Computed values

Calculations on B2 NiTi with revTPSS yield a B0 of 180 GPa. Experimentally, it has a bulk modulus of 140 GPa (B2).
With rev-vdW-DF2, we obtain for BaMn2P2 (I4/mmm) a magnetic moment per atom of 0.6 μ_B/atom.
With rVV10, we obtain for spinel Cr₂MgO₄ (remark: in its own antiferromagnetic order) a magnetic moment per atom of 0.0 μ_B/atom.
With r²SCAN0, Reuss's bound, as under hydrostatic pressure, we obtain for hexagonal Cs₂O₁₂TeW₃ (P6₃) a B0 of 47 GPa.
Calculations on orthorhombic B₂Bi₂O₇Zn (Pba2) with r2SCAN yield a mean atomic volume of 12 Å^3/atom. Experiment gives B2Bi2O7Zn (Pba2) a volume of 12.13 Å³/atom (293 K, diffraction).
With r²SCAN+D3, we obtain for hexagonal close-packed Ti an aggregate shear modulus of 54.5 GPa, an isotropic modulus of elasticity E of 142 GPa, an orientation-averaged Poisson's ratio of 0.305, a C11 of 196 GPa, a C12 of 90.8 GPa and a C13 of 79.1 GPa. Experiment gives it a shear modulus of 43 GPa (α hcp), a Young's modulus of 120 GPa (polycrystal, 99.4 wt.% purity), a Poisson's ratio of 0.33 (α (hcp), 293 K), a C11 of 162.4 GPa (α, hexagonal close-packed, single crystal, 298 K, adiabatic), a C12 of 92 GPa (hcp, single crystal, 298 K) and a C13 of 69 GPa (hcp).
Calculations on orthorhombic BaF₄Mg (Cmc2₁) with LDA (remark: of the electrons alone, at long wavelengths) yield an optical refractive index of 1.55 and a n_max − n_min of 0.0294. Experimentally, it has a refractive index of 1.4604 (single crystal, at 1064.2 nm, middle principal value, 298 K).
With HSE06+D3, we obtain for trigonal Ba₃Bi₂O₉Te (P3̄c1) a computed electronic band gap of 3.0 eV.
With optB86b-vdW, we obtain for tetragonal EuGeLi₂S₄ (I4̄2m) a formation energy of -1.3 eV atom⁻¹.
With r²SCAN0, we obtain for cotunnite-type Br₂Pb a unit-cell parameter a of 8.144 Å, a b of 4.731 Å and a c of 9.795 Å. In the lab, it shows a = 8.068, b = 4.767, c = 9.466 Å (on the paper's own axes).
With BLYP, we obtain for BaHgS2 (Pmc21) a mean atomic volume of 31 Å^3/atom. Experiment gives it a volume of 27.86 Å³/atom (296 K, diffraction).
With BEEF-vdW, we obtain for hexagonal CuS (remark: without LO-TO splitting) a highest optical phonon frequency at Γ of 431 1/cm. Experiment gives CuS (hexagonal covellite, P63/mmc) a highest zone-centre phonon of 474.6 cm⁻¹ (powder, nanostructure, Raman spectroscopy).
Calculations on tetragonal BCo₂ (I4/mcm) with vdW-DF3-opt2 yield a magnetic moment per atom of 0.6 μ_B/atom. In experiments on it, the saturation moment per atom is 0.507 μB (printed per 3d atom).
Calculations on chalcopyrite GeP₂Zn (I4̄2d) with r2SCAN yield a highest vibrational frequency at Γ including longitudinal-transverse optical splitting of 403 1/cm.
Calculations on filled skutterudite CeFe₄P₁₂ with vdW-DF2 yield a unit-cell parameter a of 8.056 Å. In experiments on it, a = 7.786 Å (filled skutterudite, cubic, single crystal, 150 K, synchrotron X-ray azimuthal scan of 002 reflection at 7161.2 eV).
With r²SCAN with independent particles and HSE06's gap, where absorption reaches 1 per μm, we obtain for La2O2Te (I4/mmm) (on the r2SCAN structure) (remark: by direct transitions alone, 0.28 eV above the indirect gap) a computed optical band gap energy of 3.06 eV.